Computed values

| Crystal | Symmetry | Case | Theory | Remark | Result | expt. |
|---|---|---|---|---|---|---|
| cadmium mercury telluride Cd₂HgTe₃ | #6 | - | r²SCAN | - | mean distance from Hg to its 4 nearest neighbours 2.848 Å | - |
| cobalt nickel silicide CoNiSi₄ | #12 | - | DFT-LDA | - | shortest distance between two atoms 2.267 Å | - |
| Si (silicon) | #63 | - | PET-MAD-S 1.6 (machine-learned potential) | - | volume 20.2 Å³ per atom | Si (Fd-3m): volume = 20.02 Å³/atom (298 K, diffraction) |
| TiNiAl₂ intermetallic | #139 | - | DFT-LDA | - | density of states within about 0.2 eV of the Fermi level 1.089 states/eV per atom; mean Fermi velocity 1.982 10⁵ m/s; largest spin moment on one atom 0.000 μB | - |
| ordered Mg₀.₂₅Zn₀.₇₅O (112̄0) | #160 | slab thickness = 6.5 Å | DFT-LDA | - | ionization potential 6.13 eV | - |
| CaF₂ (calcium fluoride) | - | (111) film, ~13 Å thick, outermost F replaced by Cl | HSE06@PBE | - | theoretical band gap 6.82 eV | - |
| CuAl3 | R-3m | (010) surface, 4.2 Å film | r²SCAN | - | work function 4.58 eV | - |
| CdSiCS (112̄0) | #156 | slab thickness = 8.3 Å | GGA-PBEsol | - | electron affinity 4.04 eV | - |
| TiSb₂ (titanium diantimonide) | #140 | - | LAK | doubtful: the average over energy may be far from the value at the Fermi level itself, and can even change the other way | density of states within about 0.4 eV of the Fermi level 0.366 states/eV per atom | - |
| demicheleite-(I) (bismuth sulfoiodide) | #62 | (010) slab, slab thickness = 8.4 Å | BLYP | doubtful: it includes the strain energy of another functional's geometry | surface energy 0.14 J/m² | - |
| ordered Sc₀.₅Al₀.₅N | #156 | N-site Ge (next to 3 Al and 1 Sc), 1 of 18 replaced | SCAN | - | net spin moment of the cell 1 μB; largest spin moment on one atom 0.290 μB | - |
| BiSbSeTe₂ | - | sheet | HSE | - | theoretical widest gap near the Fermi level 1.210 eV; theoretical gap between filled and empty levels 1.210 eV | - |
| zinc cadmium tin oxide Zn₃CdSn₂O₈ | #6 | neutral Zn vacancy (site 1 of 3), 28 atoms per supercell | r²SCAN | doubtful: the cell isn't fully relaxed | net spin moment of the cell 1.502 μB; largest spin moment on one atom 0.175 μB | - |
| CuAu-ordered Al₀.₅Ga₀.₅N | #115 | N-site C, 1 of 16 replaced | DFT-LDA | - | theoretical widest gap near the Fermi level 2.565 eV; theoretical gap between filled and empty levels 0.000 eV | - |
| TeSe | #3 | - | DFT-LDA | - | highest zone-centre vibration of the computed cell 178.2 cm⁻¹ | - |
| ferroelectric lithium tantalate (112̄0) | - | slab thickness = 10.4 Å | HSE06@PBE | - | theoretical band gap 5.32 eV | bulk LiTaO3 (R3c): band gap = 4.71 eV (UV absorption edge) |
| hcp nickel (0001) | - | slab thickness = 14.3 Å | ADP (force field) | - | surface energy 1.92 J/m² | Ni (Fm-3m): mean surface energy = 1.82 J/m² |
| ScInGaN3 | P3m1 | (11-20) surface, 9.5 Å film | GGA-PBEsol | doubtful: the gap is so narrow that the bands may be crossed or inverted | theoretical band gap 0.04 eV | - |
| Mg₄Ag₃Au intermetallic | #229 | - | WC | - | density of states within about 0.4 eV of the Fermi level 0.289 states/eV per atom | - |
| Ta3Ge4Si2 | C222 | (001) surface, 13.4 Å film | GGA-PBEsol | - | density of states within about 0.2 eV of the Fermi level 0.659 states/eV per atom | - |
| Al₆As₄BiSb | #21 | - | PBE+D3(BJ) | - | mean electron mass 0.10 electron masses | - |
| C15 Laves phase BaPd₂ | - | Pd-site Au, 1 of 16 replaced | DFT-LDA | doubtful | density of states within about 0.4 eV of the Fermi level 0.353 states/eV per atom | - |
| CsRb₃Cl₂Br₂ | #139 | - | PBE+D3 | - | volume 43.2 Å³ per atom | - |
| TaIrSi2 | Pmn21 | (100) surface, 10.3 Å film | GGA-PBEsol | - | work function 4.57 eV | - |
| PtPdGeSi (100) | #31 | slab thickness = 7.1 Å | GGA-PBEsol | - | density of states within about 0.2 eV of the Fermi level 0.390 states/eV per atom | - |
| sodium lithium tin arsenide NaLiSn₄As₄ | #10 | - | GGA-PBE | - | longitudinal speed of sound in a polycrystal 3.165 km/s; transverse speed of sound in a polycrystal 1.659 km/s; elastic Debye temperature 187.4 K | - |
| Bi₂InSbTe₄Se₂ | #8 | - | PET-OMat-S+D3(BJ) (machine-learned potential) | - | transverse speed of sound in a polycrystal 1.535 km/s; elastic Debye temperature 163.5 K | - |
| ordered InP₀.₅As₀.₅ (112̄0) | #160 | slab thickness = 6.3 Å | GGA-PBEsol | - | surface energy 0.64 J/m² | - |
| In4NAs2Sb | Pmm2 | C substituting for As (site 1 of 2), 25% C | DFT-LDA | - | density of states within about 0.4 eV of the Fermi level 0.217 states/eV per atom | - |
| Ga2Al4PAs5 | P3m1 | neutral Al vacancy (site 4 of 4), 36-atom cell | GGA-PBEsol | - | mean outward shift of the defect site's first shell of neighbours -0.243 Å; largest shift of a host atom 0.273 Å | - |
| RuCuAl₂ intermetallic | #67 | - | MACE-MPA-0 (machine-learned potential) | - | lowest optical phonon at the zone centre (negative if imaginary) 101.7 cm⁻¹ | - |
| niobium vanadium phosphide NbVP₂ | #44 | - | PET-MAD-S 1.6 (machine-learned potential) | without LO-TO splitting | top optical phonon 388 cm⁻¹ | - |